Computed values

With HSE06, we obtain for Rb2CuMgF6 (P4/mmm) a magnitude of the largest Cu magnetic moment within atomic spheres of 0.86 Bohr magnetons.

Calculations on double perovskite Ca2CrTaO6 with HSE06 yield a magnitude of the largest Cr magnetic moment within atomic spheres of 2.44 Bohr magnetons.

Calculations on Ba2ErCu3O6 (P4/mmm) with HSE06 (remark: 4f moments left out) yield a magnitude of the largest Cu magnetic moment within atomic spheres of 0.67 Bohr magnetons.

Calculations on V2CSe2 (P-3m1, no. 164) with HSE06 yield a magnitude of the largest V magnetic moment within atomic spheres of 0.52 Bohr magnetons.

Calculations on FrCrF6 (C2/m, no. 12) with HSE06 yield a magnitude of the largest Cr magnetic moment within atomic spheres of 0.85 Bohr magnetons.

Calculations on MnCrV4O12 (P1, no. 1) with HSE06 yield a magnitude of the largest Mn magnetic moment within atomic spheres of 4.06 Bohr magnetons, a magnitude of the largest Cr magnetic moment within atomic spheres of 2.45 Bohr magnetons and a magnitude of the largest V magnetic moment within atomic spheres of 0.72 Bohr magnetons.

Calculations on Na4ZnMnO6 (C2, no. 5) with HSE06 yield a magnitude of the largest Mn magnetic moment within atomic spheres of 2.58 Bohr magnetons, a magnitude of the largest O magnetic moment within atomic spheres of 0.41 Bohr magnetons and a magnitude of the largest Zn magnetic moment within atomic spheres of 0.15 Bohr magnetons.

Calculations on Na2InCrO4 (P2/m) with HSE06 yield a magnitude of the largest Cr magnetic moment within atomic spheres of 2.54 Bohr magnetons.

With HSE06, we obtain for cobalt(III) phosphate (Cmcm, no. 63) a magnitude of the largest Co magnetic moment within atomic spheres of 3.07 Bohr magnetons and a magnitude of the largest O magnetic moment within atomic spheres of 0.13 Bohr magnetons. As measured, CoPO4 (Pnma) has an ordered moment of 3.1 μB (for Co, neutron powder diffraction).

Calculations on Bi4Co6O19 (R3, no. 146) with HSE06 yield a magnitude of the largest Co magnetic moment within atomic spheres of 0.90 Bohr magnetons and a magnitude of the largest O magnetic moment within atomic spheres of 0.26 Bohr magnetons.

With HSE06, we obtain for Ba2Cu3F10 (C2/m) a magnitude of the largest Cu magnetic moment within atomic spheres of 0.84 Bohr magnetons.

With HSE06, we obtain for Rb2CuCl4·2H2O (P42/mnm) a magnitude of the largest Cu magnetic moment within atomic spheres of 0.74 Bohr magnetons.

Calculations on ordered Cs0.5Li0.5FeI4 (P-3, no. 147) with HSE06 yield a magnitude of the largest Fe magnetic moment within atomic spheres of 3.88 Bohr magnetons and a magnitude of the largest I magnetic moment within atomic spheres of 0.13 Bohr magnetons.

With HSE06, we obtain for Fe2WO6 (Pnnm, no. 58) a magnitude of the largest Fe magnetic moment within atomic spheres of 3.97 Bohr magnetons.

Calculations on Cu2As2O7 (C2/c) with HSE06 yield a magnitude of the largest Cu magnetic moment within atomic spheres of 0.78 Bohr magnetons.

Calculations on Ag3MnCl6 (P2_1/c, no. 14) with HSE06 yield a magnitude of the largest Mn magnetic moment within atomic spheres of 4.37 Bohr magnetons and a magnitude of the largest Ag magnetic moment within atomic spheres of 0.32 Bohr magnetons.